MS2 gives Cr2SiO4 (Fddd) a cell length a of 5.679 Å, a lattice parameter b of 9.645 Å and a unit-cell edge length c of 11.078 Å. As measured, it has a = 5.7, b = 9.585, c = 11.165 Å (diffraction, on the paper's own axes).
r²SCAN0 gives TmPt₃ (Pm3̄m) a cell length a of 4.033 Å. When it is measured, a = 4.042 Å (ordered Cu3Au type).
r²SCAN predicts that C14 ZrAl2 (P63/mmc) has a cell length a of 5.280 Å and a unit-cell edge length c of 8.737 Å. Measurements on it find a = 5.275, c = 8.736 Å (C14).
BEEF-vdW predicts that cubic perovskite TlMnCl3 (Pm-3m) has a cell length a of 5.116 Å. In the lab, TlMnCl3 (Pm-3m) shows a = 5.025 Å (X-ray powder photographs).
rVV10 predicts that FeB-type TiSi (Pnma) has a cell length a of 6.553 Å, a lattice parameter b of 3.650 Å and a unit-cell edge length c of 5.011 Å. Experiment gives it a = 6.55, b = 3.64, c = 4.99 Å (published cell of synthetic TiSi, on the paper's own axes).
AM05 gives lead sesquioxide (P2₁/c) a cell length a of 7.603 Å, a lattice parameter b of 5.683 Å, a unit-cell edge length c of 7.870 Å and a β of 112.77 °.
optB88-vdW gives Cr2N (P-31m) a cell length a of 4.775 Å and a unit-cell edge length c of 4.459 Å. Experiment gives it a = 4.818, c = 4.49 Å (hexagonal).
optB86b-vdW gives kagome CsTi₃Bi₅ a cell length a of 5.781 Å and a unit-cell edge length c of 9.365 Å.
r²SCAN predicts that Pb₂V₂O₅(SeO₃)₂ (P1̄) has a cell length a of 6.860 Å, a unit-cell edge length c of 9.868 Å, an α of 96.61 °, a β of 93.51 ° and a lattice angle γ of 95.53 °.
PBE0 predicts that NiAs-type PtSn (P6₃/mmc) has a cell length a of 4.124 Å and a unit-cell edge length c of 5.472 Å. As measured, it has a = 4.1, c = 5.43 Å (NiAs type).
revTPSS predicts that delafossite LaCuO₂ has a cell length a of 3.852 Å and a unit-cell edge length c of 16.899 Å. In experiments on LaCuO2 (R-3m), a = 3.833, c = 17.092 Å (delafossite).
optB88-vdW gives zinc blende indium(III) antimonide a cell length a of 6.612 Å. Measurements on InSb (F-43m) find a = 6.479 Å (zincblende).
r²SCAN0 predicts that cobalt antimonate (P4₂/mnm) has a cell length a of 4.634 Å and a unit-cell edge length c of 9.231 Å. In the lab, it shows a = 4.64, c = 9.25 Å (trirutile).
PBEsol predicts that KCu₄AsS₄ (P2₁) has a cell length a of 6.424 Å, a lattice parameter b of 6.308 Å and a unit-cell edge length c of 9.431 Å.
LDA gives Tl₂BiP₂S₇ (C2/c) a cell length a of 22.634 Å, a lattice parameter b of 6.543 Å, a unit-cell edge length c of 17.798 Å and a β of 120.45 °.
revTPSS gives YMO (P6₃cm) a cell length a of 6.115 Å and a unit-cell edge length c of 11.486 Å. As measured, YMnO3 (P63cm) has a = 6.149, c = 11.363 Å (hexagonal, 300 K, neutron powder diffraction).